Calculated properties

Within PET-OMAD-S (machine-learned potential), Pb1 Zn2 in Fm-3m is found to have a volume of 22.8 Å³/atom.

ordered W0.5Mo0.5C in P-6m2 was studied in PBE, where its volume equals 10.5 Å³/atom.

beta-LiAl in Fd-3m (ε_[110] = +1%, uniaxial) was studied in LDA, where its volume equals 15.4 Å³/atom.

Within PET-OMAD-S (machine-learned potential), S4 Sn1 Zr1 in I-4 is found to have a volume of 28.3 Å³/atom.

Within SCAN, ordered Cd0.5Zn0.5S in P-4m2 is found to have a volume of 22.0 Å³/atom.

When K3Bi (P63/mmc) is measured, the volume is 45.17 Å³/atom (diffraction). Within PET-MAD-S 1.6+D3(BJ) (machine-learned potential), cubic K3Bi is found to have a volume of 37.9 Å³/atom.

Within PET-OMAD-S (machine-learned potential), rock-salt BaO in Fm-3m is found to have a volume of 20.9 Å³/atom.

Experiment gives ZnY (Pm-3m) a volume of 22.90 Å³/atom (diffraction). Within PBEsol, B2 ZnY in Pm-3m is found to have a volume of 21.8 Å³/atom.

Hg1 Li1 N1 in F-43m was studied in PBEsol, where its volume equals 13.3 Å³/atom.

Experiment gives unstrained SiC (F-43m) a volume of 10.35 Å³/atom (diffraction). Within GFN1-xTB (tight binding), 3C-SiC in F-43m (+4.5% uniaxial strain along [111]) is found to have a volume of 11.6 Å³/atom.

Measurements on MoP (P-6m2) at ambient pressure find a volume of 14.35 Å³/atom (diffraction). Within PBEsol, MoP in P-6m2 (at 16 GPa) is found to have a volume of 13.3 Å³/atom.

rock-salt SrTe in Fm-3m (+2.4% biaxial strain in the (111) plane) was studied in PBEsol, where its volume equals 36.9 Å³/atom.

Within PET-OMat-S (machine-learned potential), ordered AlAs0.5Sb0.5 in P-4m2 is found to have a volume of 26.8 Å³/atom.

Experimentally, ZrAg (P4/nmm) has a volume of 19.85 Å³/atom (diffraction). Within EAM (force field), B11 ZrAg in P4/nmm (remark: doubtful: it relaxed to a cell whose proportions differ from the given one's by over 8%) is found to have a volume of 20.4 Å³/atom.

Li2 Mg1 O2 in P-3m1 was studied in MACE-MPA-0+D3(BJ) (machine-learned potential), where its volume equals 8.5 Å³/atom.

When Na (P63/mmc) is measured, the volume is 37.81 Å³/atom (5 K, diffraction). hcp Na was studied in RPBE, where its volume equals 39.4 Å³/atom.